First-principles data

We ran PBEsol on ordered Hf₂In₀.₅Al₀.₅ (space group P6̄m2, no. 187) (fixed Sc₄InAl cell) and found that its phonon-limited in-plane resistivity ρ_ab at room temperature is 76.16 uOhm cm, its phonon contribution to the c-axis resistivity at room temperature is 52.85 uOhm cm, its electron-phonon coupling constant λ is 0.615 and its mean free path of electrons at room temperature is 2.236 nm. When Al₄Hf₃B₂ (space group R32, no. 155) is calculated with HISS, the computed VBM–CBM gap is 0.00 eV. We ran r2SCAN+D4 on ordered Mg₀.₄Cd₀.₆Te (space group I4̄m2, no. 119) (remark: without LO-TO splitting) and found that its highest phonon wavenumber at q = 0 (without LO–TO splitting) is 282 cm⁻¹. We ran PET-OMAD-S (machine-learned potential) on Hf₂LiN₃ (space group P3̄m1, no. 164) (remark: without LO-TO splitting) and found that its highest phonon wavenumber at q = 0 (without LO–TO splitting) is 661 cm⁻¹. When CrZr₄ (space group R3̄m, no. 166) is calculated with HSE06 (remark: without LO-TO splitting), the highest phonon wavenumber at q = 0 (without LO–TO splitting) is 230 cm⁻¹. We ran PBEsol+DMFT on MgRh₃CaSr (space group R3m, no. 160) and found that its largest lasting magnetic moment of any d shell in the paramagnetic regime is 0.101 Bohr magnetons, its largest instantaneous d-electron local moment is 1.058 Bohr magnetons and its quasi-particle mass in units of the bare band mass is 1.200. We ran PBEsol on LiNaCs₂S₂ (space group P4̄m2, no. 115) and found that its lowest ω_opt(Γ) (< 0 if imaginary) is 53.52 cm⁻¹, its orientationally averaged electronic relative permittivity ε_r,∞ is 4.138, its n_avg (long-wavelength limit, mean over directions) is 2.034 and its birefringence Δn (n_e − n_o) is -0.024. When Sc₆B₂InSn (space group Fm3̄m, no. 225) is calculated with PBEsol, the heat of formation is -0.53 eV atom⁻¹. We ran r2SCAN on Pt₄CrV (space group Pmmm, no. 47) (under uniaxial strain of -1.5% in the [010] direction) (remark: doubtful) and found that its density of states N(E) averaged over approximately E_F ± 0.2 eV is 0.756 states/eV per atom, its near-E_F spin polarization is 24.04 %, its highest spin moment of any atom is 2.813 Bohr magnetons, its E_strain is 1.717 meV/atom and its axial stress under uniaxial loading (tensile positive) is -2.432 GPa. When Ga₂Cu₂ZrSc (space group P6̄m2, no. 187) is calculated with PBEsol, the room-temperature resistivity is 71.5 uOhm cm. We ran r2SCAN on NaCaLuH6 (space group P-6) (-1.5% biaxial strain in the (0001) plane, other dimensions held) and found that its lowest ω_opt(Γ) (< 0 if imaginary) is 52.27 cm⁻¹, its orientationally averaged electronic relative permittivity ε_r,∞ is 4.246, its n_avg (long-wavelength limit, mean over directions) is 2.061 and its birefringence Δn (n_e − n_o) is 0.036. When theta-Al₂O₃ (space group C2/m, no. 12) (ε_biax = -2% in the (001) plane) is calculated with r2SCAN, the lowest ω_opt(Γ) (< 0 if imaginary) is 195.4 cm⁻¹, the orientationally averaged electronic relative permittivity ε_r,∞ is 2.973 and the n_avg (long-wavelength limit, mean over directions) is 1.724. Experiment gives unstrained Al2O3 (phase not stated) an electronic permittivity of 3.1. Experiment gives unstrained Al2O3 (sapphire, R-3c) a refractive index of 1.768 (single crystal, at 587.6 nm). We ran r2SCAN on GaIrSrBa (space group R3m, no. 160) and found that its cell volume per atom is 35.1 Å3/atom. When Mg₂GeSiN₄ (space group I4̄, no. 82) is calculated with GAM, the heat of formation is -0.50 eV atom⁻¹. We ran HSE06 on Sr2Y2NaAgSe6 (space group Amm2) and found that its heat of formation is -1.77 eV atom⁻¹. When Al₂Co₃V (space group P4/mmm, no. 123) (under uniaxial strain of +1.2% in the [001] direction) is calculated with HSE06, the computed VBM–CBM gap is 0.00 eV. When WMo3Se8 (space group P-6m2) (-1.5% uniaxial strain along [11-20]) is calculated with vdW-DF-cx, the computed minimum direct band gap is 1.384 eV. When ordered Mg₀.₇₅Hg₀.₂₅S (space group P4̄3m, no. 215) (ε_biax = +2% in the (110) plane) is calculated with vdW-DF-cx, the cell volume per atom is 24.4 Å3/atom. When Sb₃ScSe₂S₂Te₂ (space group Cm, no. 8) is calculated with r2SCAN+D3(BJ)+SOC, the computed VBM–CBM gap is 0.71 eV. We ran GFN1-xTB (tight binding) on NiAs-type AlAs (space group P63/mmc) (remark: doubtful: it relaxed to a cell whose proportions differ from the given one's by over 8%) and found that its cell volume per atom is 16.7 Å3/atom. Experiment gives AlAs (F-43m) a volume of 22.67 Å³/atom (diffraction). We ran OFR2 on ZnHgCd₂Se₄ (space group Pmm2, no. 25) and found that its cell volume per atom is 26.8 Å3/atom. We ran LDA on PbCrS₂ (space group R3̄m, no. 166) and found that its net spin moment is 0.70 Bohr magnetons per atom. We ran r2SCAN on NaCl-type MgTe and found that its energy relative to the R3m phase is 74.93 meV/atom. We ran PET-OMAD-S (machine-learned potential) on WYO₄ (space group Cmmm, no. 65) (ε_biax = -2% in the (001) plane) (remark: without LO-TO splitting) and found that its highest phonon wavenumber at q = 0 (without LO–TO splitting) is 804 cm⁻¹. We ran HSE06 on Ba2HoSbO6 (space group Fm-3m) (-4.5% biaxial strain in the (001) plane) (remark: not the ground state) and found that its computed VBM–CBM gap is 5.43 eV. We ran SCAN on ZnCdMg₂Te₄ (space group P4̄m2, no. 115) and found that its orientationally averaged effective hole mass (harmonic average) is 0.322 m_e. When η-AuSn4 (space group Ccce) (+3% uniaxial strain along [100], other dimensions held) is calculated with PBEsol (remark: without LO-TO splitting), the highest phonon wavenumber at q = 0 (without LO–TO splitting) is 130 cm⁻¹. We ran r2SCAN on Ga3AlN3Sb (space group Cm) and found that its lowest ω_opt(Γ) (< 0 if imaginary) is 115.4 cm⁻¹. We ran LDA on LN-type SnZnO₃ and found that its cell volume per atom is 11.0 Å3/atom. We ran SCAN+rVV10 on Cr₂MnSe₄ (space group P1̄, no. 2) and found that its electron effective mass m* is 0.82 m_e. When ScInO₃ (space group Imma, no. 74) (fixed YScO₃ cell) is calculated with HSE06, the computed minimum direct band gap is 2.627 eV. When TiWSe₃Te (space group P3m1, no. 156) is calculated with rVV10, the heat of formation is -0.56 eV atom⁻¹.